First-principles data

| Compound | Symmetry | Case | Functional | Result | experiment |
|---|---|---|---|---|---|
| KNaCa2B2O6 | P-6 | - | a learned potential, harmonic, on a structure that the potential relaxed and DFT didn't | lowest optical phonon at Γ (negative if imaginary) by a learned potential 77 cm⁻¹; highest phonon at Γ without the LO shift by a learned potential 1241 cm⁻¹; lowest phonon among the waves that double the cell (negative if imaginary) by a learned potential -29 cm⁻¹; most imaginary phonon (negative, or 0 if there is none) by a learned potential -29 cm⁻¹; top of the phonon spectrum by a learned potential 1372 cm⁻¹ | - |
| YTiNbO6 | P21/c | - | a learned potential, harmonic, on a structure that the potential relaxed and DFT didn't | lowest optical phonon at Γ (negative if imaginary) by a learned potential 46 cm⁻¹; highest phonon at Γ without the LO shift by a learned potential 889 cm⁻¹; lowest phonon among the waves that double the cell (negative if imaginary) by a learned potential 43 cm⁻¹; most imaginary phonon (negative, or 0 if there is none) by a learned potential 0 cm⁻¹; top of the phonon spectrum by a learned potential 919 cm⁻¹; mean phonon frequency by a learned potential 384 cm⁻¹ | - |
| orthorhombic ReGdH₄ | Cmcm | element: H | a learned potential, harmonic, on a structure that the potential relaxed and DFT didn't | lowest optical phonon at Γ (negative if imaginary) by a learned potential 89 cm⁻¹; highest phonon at Γ without the LO shift by a learned potential 1859 cm⁻¹; lowest phonon among the waves that double the cell (negative if imaginary) by a learned potential -27 cm⁻¹; most imaginary phonon (negative, or 0 if there is none) by a learned potential -28 cm⁻¹; top of the phonon spectrum by a learned potential 1860 cm⁻¹ | - |
| TiCrH3 | P4/nmm | element: H | a learned potential, harmonic, on a structure that the potential relaxed and DFT didn't | lowest optical phonon at Γ (negative if imaginary) by a learned potential 155 cm⁻¹; highest phonon at Γ without the LO shift by a learned potential 1421 cm⁻¹; lowest phonon among the waves that double the cell (negative if imaginary) by a learned potential 75 cm⁻¹; most imaginary phonon (negative, or 0 if there is none) by a learned potential 0 cm⁻¹; top of the phonon spectrum by a learned potential 1442 cm⁻¹; mean phonon frequency by a learned potential 873 cm⁻¹ | - |
| orthorhombic ZnGeN₂ | - | element: Ge | a learned potential, harmonic, on a structure that the potential relaxed and DFT didn't | lowest optical phonon at Γ (negative if imaginary) by a learned potential 135 cm⁻¹; highest phonon at Γ without the LO shift by a learned potential 809 cm⁻¹; lowest phonon among the waves that double the cell (negative if imaginary) by a learned potential 100 cm⁻¹; most imaginary phonon (negative, or 0 if there is none) by a learned potential 0 cm⁻¹; top of the phonon spectrum by a learned potential 874 cm⁻¹; mean phonon frequency by a learned potential 427 cm⁻¹ | highest zone-centre phonon 785.9 cm⁻¹ (single crystal, polarized micro-Raman) |
| LiBH4 | P212121 | - | a learned potential, harmonic, on a structure that the potential relaxed and DFT didn't | lowest optical phonon at Γ (negative if imaginary) by a learned potential 101 cm⁻¹; highest phonon at Γ without the LO shift by a learned potential 2515 cm⁻¹; lowest phonon among the waves that double the cell (negative if imaginary) by a learned potential 79 cm⁻¹; most imaginary phonon (negative, or 0 if there is none) by a learned potential 0 cm⁻¹; top of the phonon spectrum by a learned potential 2517 cm⁻¹; mean phonon frequency by a learned potential 1020 cm⁻¹ | - |
| orthorhombic NiMn₂V₃ | Cmcm | element: Ni | a learned potential, harmonic, on a structure that the potential relaxed and DFT didn't | lowest optical phonon at Γ (negative if imaginary) by a learned potential 79 cm⁻¹; highest phonon at Γ without the LO shift by a learned potential 320 cm⁻¹; lowest phonon among the waves that double the cell (negative if imaginary) by a learned potential 56 cm⁻¹; most imaginary phonon (negative, or 0 if there is none) by a learned potential 0 cm⁻¹; top of the phonon spectrum by a learned potential 333 cm⁻¹; mean phonon frequency by a learned potential 215 cm⁻¹ | - |
| rhombohedral CoNiO₂ | R3̄m | - | a learned potential, harmonic, on a structure that the potential relaxed and DFT didn't | lowest optical phonon at Γ (negative if imaginary) by a learned potential 193 cm⁻¹; highest phonon at Γ without the LO shift by a learned potential 557 cm⁻¹; lowest phonon among the waves that double the cell (negative if imaginary) by a learned potential 113 cm⁻¹; most imaginary phonon (negative, or 0 if there is none) by a learned potential 0 cm⁻¹; top of the phonon spectrum by a learned potential 566 cm⁻¹; mean phonon frequency by a learned potential 309 cm⁻¹ | - |
| orthorhombic IrCa₄Li₃N₄ | Pmmm | - | a learned potential, harmonic, on a structure that the potential relaxed and DFT didn't | lowest optical phonon at Γ (negative if imaginary) by a learned potential 62 cm⁻¹; highest phonon at Γ without the LO shift by a learned potential 940 cm⁻¹; lowest phonon among the waves that double the cell (negative if imaginary) by a learned potential 30 cm⁻¹; most imaginary phonon (negative, or 0 if there is none) by a learned potential 0 cm⁻¹; mean phonon frequency by a learned potential 325 cm⁻¹; ratio of the lowest phonon gap's upper edge to its lower (1 if there is no gap) by a learned potential 1.08 | - |
| cubic InCa₃ | Fm3̄m | - | a learned potential, harmonic, on a structure that the potential relaxed and DFT didn't | lowest optical phonon at Γ (negative if imaginary) by a learned potential 83 cm⁻¹; highest phonon at Γ without the LO shift by a learned potential 191 cm⁻¹; lowest phonon among the waves that double the cell (negative if imaginary) by a learned potential -18 cm⁻¹; most imaginary phonon (negative, or 0 if there is none) by a learned potential -18 cm⁻¹; top of the phonon spectrum by a learned potential 213 cm⁻¹ | - |
| Zr4PdZn | Cmmm | - | a learned potential, harmonic, on a structure that the potential relaxed and DFT didn't | lowest optical phonon at Γ (negative if imaginary) by a learned potential 72 cm⁻¹; highest phonon at Γ without the LO shift by a learned potential 217 cm⁻¹; lowest phonon among the waves that double the cell (negative if imaginary) by a learned potential -21 cm⁻¹; most imaginary phonon (negative, or 0 if there is none) by a learned potential -21 cm⁻¹; top of the phonon spectrum by a learned potential 232 cm⁻¹ | - |
| triclinic Sn₂GaTlSe₆ | P1 | element: Tl | PET-MAD, harmonic, on a structure that the potential relaxed and DFT didn't | lowest optical phonon at Γ (negative if imaginary) by a learned potential 16 cm⁻¹; highest phonon at Γ without the LO shift by a learned potential 251 cm⁻¹; lowest phonon among the waves that double the cell (negative if imaginary) by a learned potential 11 cm⁻¹; most imaginary phonon (negative, or 0 if there is none) by a learned potential 0 cm⁻¹; top of the phonon spectrum by a learned potential 258 cm⁻¹; mean phonon frequency by a learned potential 126 cm⁻¹ | - |
| monoclinic WLi₂O₄ | C2/c | - | a learned potential, harmonic, on a structure that the potential relaxed and DFT didn't | lowest optical phonon at Γ (negative if imaginary) by a learned potential 86 cm⁻¹; highest phonon at Γ without the LO shift by a learned potential 927 cm⁻¹; lowest phonon among the waves that double the cell (negative if imaginary) by a learned potential 69 cm⁻¹; top of the phonon spectrum by a learned potential 977 cm⁻¹; mean phonon frequency by a learned potential 404 cm⁻¹; ratio of the lowest phonon gap's upper edge to its lower (1 if there is no gap) by a learned potential 1.04 | - |
| Cs2GeI3Cl | Cmc21 | - | a learned potential, harmonic, on a structure that the potential relaxed and DFT didn't | lowest optical phonon at Γ (negative if imaginary) by a learned potential 28 cm⁻¹; highest phonon at Γ without the LO shift by a learned potential 243 cm⁻¹; lowest phonon among the waves that double the cell (negative if imaginary) by a learned potential 8 cm⁻¹; most imaginary phonon (negative, or 0 if there is none) by a learned potential 0 cm⁻¹; top of the phonon spectrum by a learned potential 270 cm⁻¹; mean phonon frequency by a learned potential 75 cm⁻¹ | - |
| orthorhombic IrCdCsF₆ | Imma | element: Cs | a learned potential, harmonic, on a structure that the potential relaxed and DFT didn't | lowest optical phonon at Γ (negative if imaginary) by a learned potential -22 cm⁻¹; highest phonon at Γ without the LO shift by a learned potential 633 cm⁻¹; lowest phonon among the waves that double the cell (negative if imaginary) by a learned potential -56 cm⁻¹; most imaginary phonon (negative, or 0 if there is none) by a learned potential -56 cm⁻¹; top of the phonon spectrum by a learned potential 634 cm⁻¹ | - |
| HfMoH3 | P4/nmm | element: H | PET-OMat, harmonic (on a structure that the potential relaxed and DFT didn't) | lowest optical phonon at Γ (negative if imaginary) by a learned potential 84 cm⁻¹; highest phonon at Γ without the LO shift by a learned potential 1340 cm⁻¹; lowest phonon among the waves that double the cell (negative if imaginary) by a learned potential 43 cm⁻¹; most imaginary phonon (negative, or 0 if there is none) by a learned potential 0 cm⁻¹; top of the phonon spectrum by a learned potential 1385 cm⁻¹; mean phonon frequency by a learned potential 777 cm⁻¹ | - |
| Li2HfWO6 | R3 | - | a learned potential, harmonic, on a structure that the potential relaxed and DFT didn't | lowest optical phonon at Γ (negative if imaginary) by a learned potential 145 cm⁻¹; highest phonon at Γ without the LO shift by a learned potential 915 cm⁻¹; lowest phonon among the waves that double the cell (negative if imaginary) by a learned potential 74 cm⁻¹; most imaginary phonon (negative, or 0 if there is none) by a learned potential 0 cm⁻¹; top of the phonon spectrum by a learned potential 922 cm⁻¹; mean phonon frequency by a learned potential 377 cm⁻¹ | - |
| orthorhombic Pb₇Li₄ | Immm | - | a learned potential, harmonic, on a structure that the potential relaxed and DFT didn't | lowest optical phonon at Γ (negative if imaginary) by a learned potential 24 cm⁻¹; highest phonon at Γ without the LO shift by a learned potential 306 cm⁻¹; lowest phonon among the waves that double the cell (negative if imaginary) by a learned potential 16 cm⁻¹; most imaginary phonon (negative, or 0 if there is none) by a learned potential 0 cm⁻¹; top of the phonon spectrum by a learned potential 309 cm⁻¹; mean phonon frequency by a learned potential 119 cm⁻¹ | - |
| orthorhombic P₄O₇S | Pmc2₁ | - | a learned potential, harmonic, on a structure that the potential relaxed and DFT didn't | lowest optical phonon at Γ (negative if imaginary) by a learned potential 48 cm⁻¹; highest phonon at Γ without the LO shift by a learned potential 1330 cm⁻¹; lowest phonon among the waves that double the cell (negative if imaginary) by a learned potential 34 cm⁻¹; most imaginary phonon (negative, or 0 if there is none) by a learned potential 0 cm⁻¹; top of the phonon spectrum by a learned potential 1331 cm⁻¹; mean phonon frequency by a learned potential 502 cm⁻¹ | - |
| orthorhombic TlAg₂Ca | Pmma | - | PET-MAD, harmonic, on a structure that the potential relaxed and DFT didn't | lowest optical phonon at Γ (negative if imaginary) by a learned potential 37 cm⁻¹; highest phonon at Γ without the LO shift by a learned potential 181 cm⁻¹; lowest phonon among the waves that double the cell (negative if imaginary) by a learned potential 26 cm⁻¹; most imaginary phonon (negative, or 0 if there is none) by a learned potential 0 cm⁻¹; top of the phonon spectrum by a learned potential 197 cm⁻¹; mean phonon frequency by a learned potential 97 cm⁻¹ | - |
| tetragonal CoLi₂F₄ | I4/mmm | - | a learned potential, harmonic, on a structure that the potential relaxed and DFT didn't | lowest optical phonon at Γ (negative if imaginary) by a learned potential 49 cm⁻¹; highest phonon at Γ without the LO shift by a learned potential 491 cm⁻¹; lowest phonon among the waves that double the cell (negative if imaginary) by a learned potential -86 cm⁻¹; most imaginary phonon (negative, or 0 if there is none) by a learned potential -86 cm⁻¹; top of the phonon spectrum by a learned potential 616 cm⁻¹ | - |
| PbS | Cmcm | - | a learned potential, harmonic, on a structure that the potential relaxed and DFT didn't | lowest optical phonon at Γ (negative if imaginary) by a learned potential -48 cm⁻¹; highest phonon at Γ without the LO shift by a learned potential 221 cm⁻¹; lowest phonon among the waves that double the cell (negative if imaginary) by a learned potential -20 cm⁻¹; most imaginary phonon (negative, or 0 if there is none) by a learned potential -48 cm⁻¹; top of the phonon spectrum by a learned potential 275 cm⁻¹ | PbS (Fm-3m): highest zone-centre phonon 65.04 cm⁻¹ (300 K, zone-centre TO phonon) |
| Pd2CuH2 | I4/mmm | element: Pd | a learned potential, harmonic, on a structure that the potential relaxed and DFT didn't | lowest optical phonon at Γ (negative if imaginary) by a learned potential 99 cm⁻¹; highest phonon at Γ without the LO shift by a learned potential 704 cm⁻¹; lowest phonon among the waves that double the cell (negative if imaginary) by a learned potential 59 cm⁻¹; most imaginary phonon (negative, or 0 if there is none) by a learned potential 0 cm⁻¹; top of the phonon spectrum by a learned potential 737 cm⁻¹; mean phonon frequency by a learned potential 309 cm⁻¹ | - |
| NaCd4As3 | R-3m | element: Na | PET-MAD, harmonic, on a structure that the potential relaxed and DFT didn't | lowest optical phonon at Γ (negative if imaginary) by a learned potential 33 cm⁻¹; highest phonon at Γ without the LO shift by a learned potential 185 cm⁻¹; lowest phonon among the waves that double the cell (negative if imaginary) by a learned potential -11 cm⁻¹; most imaginary phonon (negative, or 0 if there is none) by a learned potential -11 cm⁻¹; top of the phonon spectrum by a learned potential 206 cm⁻¹ | - |
| tetragonal BiBaRb₂H | P4/mmm | element: Ba | PET-MAD, harmonic (on a structure that the potential relaxed and DFT didn't) | lowest optical phonon at Γ (negative if imaginary) by a learned potential 33 cm⁻¹; highest phonon at Γ without the LO shift by a learned potential 788 cm⁻¹; lowest phonon among the waves that double the cell (negative if imaginary) by a learned potential -10 cm⁻¹; most imaginary phonon (negative, or 0 if there is none) by a learned potential -10 cm⁻¹; top of the phonon spectrum by a learned potential 877 cm⁻¹ | - |
| tetragonal RuTcTaSb | P4/nmm | element: Sb | a learned potential, harmonic, on a structure that the potential relaxed and DFT didn't | lowest optical phonon at Γ (negative if imaginary) by a learned potential -74 cm⁻¹; highest phonon at Γ without the LO shift by a learned potential 237 cm⁻¹; lowest phonon among the waves that double the cell (negative if imaginary) by a learned potential -100 cm⁻¹; most imaginary phonon (negative, or 0 if there is none) by a learned potential -112 cm⁻¹; top of the phonon spectrum by a learned potential 241 cm⁻¹ | - |
| tetragonal GaPBr₄Cl₄ | P4̄m2 | - | PET-MAD, harmonic (on a structure that the potential relaxed and DFT didn't) | lowest optical phonon at Γ (negative if imaginary) by a learned potential 3 cm⁻¹; highest phonon at Γ without the LO shift by a learned potential 633 cm⁻¹; lowest phonon among the waves that double the cell (negative if imaginary) by a learned potential -15 cm⁻¹; most imaginary phonon (negative, or 0 if there is none) by a learned potential -15 cm⁻¹; top of the phonon spectrum by a learned potential 649 cm⁻¹ | - |
| rhombohedral Cd₃NaSbO₆ | R3̄c | element: Sb | a learned potential, harmonic, on a structure that the potential relaxed and DFT didn't | lowest optical phonon at Γ (negative if imaginary) by a learned potential -32 cm⁻¹; highest phonon at Γ without the LO shift by a learned potential 711 cm⁻¹; lowest phonon among the waves that double the cell (negative if imaginary) by a learned potential 28 cm⁻¹; most imaginary phonon (negative, or 0 if there is none) by a learned potential -32 cm⁻¹; top of the phonon spectrum by a learned potential 711 cm⁻¹ | - |
| tetragonal BeLiSi | P4/nmm | - | PET-MAD, harmonic (on a structure that the potential relaxed and DFT didn't) | lowest optical phonon at Γ (negative if imaginary) by a learned potential 215 cm⁻¹; highest phonon at Γ without the LO shift by a learned potential 484 cm⁻¹; lowest phonon among the waves that double the cell (negative if imaginary) by a learned potential 32 cm⁻¹; most imaginary phonon (negative, or 0 if there is none) by a learned potential -97 cm⁻¹; top of the phonon spectrum by a learned potential 516 cm⁻¹ | - |
| cubic HgY₄Te₃ | Pm3̄m | - | a learned potential, harmonic, on a structure that the potential relaxed and DFT didn't | lowest optical phonon at Γ (negative if imaginary) by a learned potential 41 cm⁻¹; highest phonon at Γ without the LO shift by a learned potential 188 cm⁻¹; lowest phonon among the waves that double the cell (negative if imaginary) by a learned potential 34 cm⁻¹; most imaginary phonon (negative, or 0 if there is none) by a learned potential 0 cm⁻¹; top of the phonon spectrum by a learned potential 188 cm⁻¹; mean phonon frequency by a learned potential 117 cm⁻¹ | - |
| KNaSO4 | P3 | - | a learned potential, harmonic, on a structure that the potential relaxed and DFT didn't | lowest optical phonon at Γ (negative if imaginary) by a learned potential 54 cm⁻¹; highest phonon at Γ without the LO shift by a learned potential 1235 cm⁻¹; lowest phonon among the waves that double the cell (negative if imaginary) by a learned potential 14 cm⁻¹; most imaginary phonon (negative, or 0 if there is none) by a learned potential 0 cm⁻¹; top of the phonon spectrum by a learned potential 1277 cm⁻¹; mean phonon frequency by a learned potential 430 cm⁻¹ | - |
| rhombohedral NbKBr₆ | R3̄ | element: K | a learned potential, harmonic, on a structure that the potential relaxed and DFT didn't | lowest optical phonon at Γ (negative if imaginary) by a learned potential 39 cm⁻¹; highest phonon at Γ without the LO shift by a learned potential 239 cm⁻¹; lowest phonon among the waves that double the cell (negative if imaginary) by a learned potential -15 cm⁻¹; most imaginary phonon (negative, or 0 if there is none) by a learned potential -15 cm⁻¹; top of the phonon spectrum by a learned potential 289 cm⁻¹ | - |